Calculated properties

Formula & Symmetry & experiment & Functional & Average volume per atom [Å³/atom] \\
\hline
BaYSe$_{2}$ & R$\bar{3}$m & - & r²SCAN+rVV10 & 28.6 \\
Cs₃Er₃US₈ & R-3m & - & r²SCAN+rVV10 & 29.8 \\
C$_{10}$H$_{4}$N$_{2}$S$_{2}$ & P$\bar{1}$ & volume = 12.78 Å³/atom (173 K, diffraction) & r²SCAN+rVV10 & 12.2 \\
Co$_{3}$Cu$_{2}$Ga$_{8}$ & Cmmm & - & r²SCAN & 14.1 \\
BaRh3Cu2 & P6/mmm & - & r²SCAN & 17.4 \\
Pd$_{2}$PtCu$_{9}$ & P4/mmm & - & r²SCAN & 12.4 \\
Ba$_{2}$AuIn$_{3}$Al$_{4}$ & P$\bar{4}$m2 & - & r²SCAN & 25.6 \\
Zr$_{6}$Ga$_{2}$C & P2$_{1}$/c & - & r²SCAN & 19.8 \\
CaPt$_{2}$B$_{2}$C & I4/mmm & - & r²SCAN & 12.9 \\
C$_{8}$H$_{10}$N$_{4}$ & P2$_{1}$/c & volume = 9.41 Å³/atom (293 K, diffraction) & r²SCAN+rVV10 & 8.1 \\
BiSbTeSe$_{2}$ & R3m & - & r²SCAN+rVV10 & 30.0 \\
ZnAl$_{2}$S$_{4}$ & Pm & ZnAl2S4 (Fd-3m): volume = 17.88 Å³/atom (diffraction) & r²SCAN & 20.9 \\
CaMnGe & P4/nmm & volume = 21.68 Å³/atom (diffraction) & r²SCAN & 21.4 \\
NaRe$_{2}$O$_{2}$F$_{6}$ & C2/m & - & r²SCAN & 13.7 \\
SrPb2NpO6 & R3 & - & r²SCAN & 16.7 \\
Rb$_{3}$Mg$_{2}$NpS$_{6}$ & C2/m & - & r²SCAN+rVV10 & 24.8 \\